TM predicts that Nb4AlC2P in #187 has a calculated band gap of 0.0 eV. r2SCAN predicts that Al2GaAs3 in R3 has a highest zone-centre vibration of the computed cell of 361.5 cm⁻¹. r2SCAN predicts that Ni3PdTl8 in #221 (remark: without LO-TO splitting) has a highest zone-center phonon of 140 cm-1. SCAN+rVV10 gives Pt2CuIn in #47 a volume of 15 Å³/atom. PET-MAD-S 1.6 (machine-learned potential) predicts that ScAlPAs in #160 ((11-20)-plane biaxial strain: +0.5%) has an energy relative to the unstrained cell of 0.423 meV/atom and a mean in-plane stress, positive in tension of 0.578 GPa. r2SCAN predicts that high-temperature hexagonal barium aluminum oxide (-0.75% uniaxial deformation along [1-100]) has a lowest optical phonon at the zone centre (negative if imaginary) of 63.73 cm⁻¹. SevenNet-0 (machine-learned potential) predicts that Hf3ZrNi2Ga6 in R3m has a shear modulus (Hill average) of 51.30 GPa, a Young's modulus (Hill average) of 137.5 GPa, a highest zone-centre vibration of the computed cell of 286.8 cm⁻¹, an energy of mixing from Hf2NiGa3 and Zr2NiGa3 in the R-3m structure of 0.559 meV/atom, a Poisson's ratio (Hill average) of 0.340 and a longitudinal speed of sound in a polycrystal of 4.598 km/s. r2SCAN gives Li2Ni3Si in #166 (remark: without LO-TO splitting) a highest zone-center phonon of 459 cm-1. HSE06 gives InAgSn8 in #21 a calculated band gap of 0.0 eV. PBEsol predicts that FePt2Ni in #12 has a calculated band gap of 0.0 eV. PBEsol gives Sc2TiN2 in Immm (remark: without LO-TO splitting) a highest zone-center phonon of 568 cm-1. PBEsol predicts that TaNbAsP in Imm2 has a lowest optical phonon at the zone centre (negative if imaginary) of 138.0 cm⁻¹. LDA gives ZnGeO3 (zinc metagermanate) in #38 (+1% uniaxial deformation along [010]) an energy relative to the unstrained cell of 0.904 meV/atom and a uniaxial stress, positive in tension of 2.129 GPa. BEEF-vdW predicts that L21 Ni2MgSb has a formation energy of -0.2 eV/atom. r2SCAN gives VW2N3 in #8 a volume of 10 Å³/atom. r2SCAN gives rutile vanadium(IV) oxide ((110)-plane biaxial strain: +1.5%) a volume of 10 Å³/atom. When unstrained VO2 (P42/mnm) is measured, the volume is 9.77 Å³/atom (diffraction).